Computed values

formula  symmetry  method  cell volume per atom [Å³ per atom]  experimental value
β-SnS  Cmcm  vdW-DF2  30  SnS (Pnma): volume = 24.31 Å³/atom (diffraction)